Calculated properties

| Crystal | Space group | Case | measured | Theory | Remark | Result |
|---|---|---|---|---|---|---|
| Ti4CO5 | C2/m | - | - | MACE-MPA-0 (machine-learned potential) | without LO-TO splitting | highest phonon wavenumber at q = 0 (without LO–TO splitting) 570 cm-1 |
| BaAlSnH | P3m1 | - | - | r2SCAN+rVV10 | - | hole effective mass (harmonic mean over directions) 0.220 m_0 |
| Ag3PTe4 | Pmn21 | (100) surface, 8.7 Å film | - | HSE06 | - | EA 3.25 eV |
| Sr3PdGa3 | P-1 | neutral Sr vacancy (next to 5 Ga and 3 Pd), 28-atom cell, from the pure elements | - | r2SCAN+SOC | doubtful: it includes the strain energy of another functional's geometry | ΔEf 2.22 eV |
| Ba5Ta4O15 | P-3m1 | - | band gap 3.98 eV (powder, UV-vis diffuse reflectance) | DD-RSH-CAM | - | calculated maximum gap around the Fermi energy 5.592 eV; calculated energy of the lowest unoccupied state relative to the highest occupied state 5.592 eV |
| RhPd(0001) surface | P-3m1 | 8.9 Å film | - | LDA | doubtful: it includes the strain energy of another functional's geometry | surface energy σ 1.78 J m⁻² |
| SrH2S2 | P-3m1 | free-standing 2D crystal, 1 layer | - | rVV10 | - | hole effective mass (harmonic mean over directions) 0.813 m_0 |
| ordered Ta0.5Nb0.5Se4(100) surface | P422 | 5.9 Å film | - | r²SCAN | - | WF 4.32 eV |
| ordered Ga0.5Al0.5P0.75Sb0.25 | Pm | Zn_Ga (next to 3 P and 1 Sb), 1 in 8 | - | HSE06 | - | calculated maximum gap around the Fermi energy 0.747 eV; calculated energy of the lowest unoccupied state relative to the highest occupied state 0.000 eV |
| VCuAl | P4/nmm | Ta_V, 1 in 8 | - | MACE-MPA-0 (machine-learned potential) | - | substitution energy E_sub 0.61 eV |
| ordered Sn0.5Ge0.5Se0.5Te0.5 | R3m | - | - | PET-MAD-S 1.6 (machine-learned potential) | doubtful: it relaxed to a cell whose proportions differ from the given one's by over 8% | K0 27 GPa |
| RhPt8 | I4/mmm | Pd_Pt (next to 11 Pt and 1 Rh), 1 in 24 | - | HSE06 | - | near-Fermi-level density of states (DOS, window half-width ≈ 0.4 eV) 1.238 states/eV per atom |
| ordered Sc0.2In0.6Ga0.2N(100) surface | Imm2 | 5.2 Å film | - | HISS | doubtful: the cells may differ in a second way, such as a distortion that only some of them made, so their differences needn't come from the stated change | IP 5.08 eV |
| K2VBr6 | Fm-3m | Va_K^{0}, 36-atom cell | - | PBEsol+DMFT | - | largest long-lived d-shell local moment in the paramagnetic state 0.953 Bohr magnetons; largest instantaneous d-shell magnetic moment 1.732 Bohr magnetons |
| Hf3Zr2C2N3 | C2/m | Bi_Hf (next to 3 C and 3 N), 1 in 9 | - | r2SCAN+SOC | - | near-Fermi-level density of states (DOS, window half-width ≈ 0.4 eV) 0.223 states/eV per atom |
| MgSO4 | Pmn21 | Vac_O^{0} (site 3 of 3), 24-atom cell | - | HISS | - | calculated maximum gap around the Fermi energy 7.339 eV; calculated energy of the lowest unoccupied state relative to the highest occupied state 7.339 eV |
| Cu2CdSnS2Se2 | Fmm2 | As_Se, 1 in 8 | - | LDA | doubtful: it includes the strain energy of another functional's geometry | substitution energy E_sub 1.06 eV |
| Zr2Nb2WC5 | Cm | neutral Zr vacancy (site 1 of 2), 30-atom cell | - | r²SCAN | - | near-Fermi-level density of states (DOS, window half-width ≈ 0.4 eV) 0.260 states/eV per atom |
| RuIrCuAl | P4mm | - | - | r²SCAN | - | near-Fermi-level density of states (DOS, window half-width ≈ 0.4 eV) 0.729 states/eV per atom |
| 4H-Ag | - | Bi_Ag (site 1 of 2), 1 in 48 | - | LDA | - | near-Fermi-level density of states (DOS, window half-width ≈ 0.4 eV) 0.274 states/eV per atom |
| TiMo3Se8 | Pmm2 | Ti_Mo^{0} (site 3 of 3), 48-atom cell | - | r2SCAN+rVV10 | - | average outward displacement of the defect's nearest neighbors 0.011 angstrom; maximum host-atom displacement 0.080 angstrom |
| Cs3RbCd2Pb2 | Pm | - | - | LDA | doubtful: it includes the strain energy of another functional's geometry | E_form -0.21 eV/atom |
| Mg2CdZnO4 | I-42m | (100) surface, 4.7 Å film | - | LDA | doubtful: it includes the strain energy of another functional's geometry | surface energy σ 2.50 J m⁻² |
| orthorhombic PtSi | - | Zr_Pt, 6.25% Zr | - | HSEsol | - | near-Fermi-level density of states (DOS, window half-width ≈ 0.4 eV) 0.220 states/eV per atom |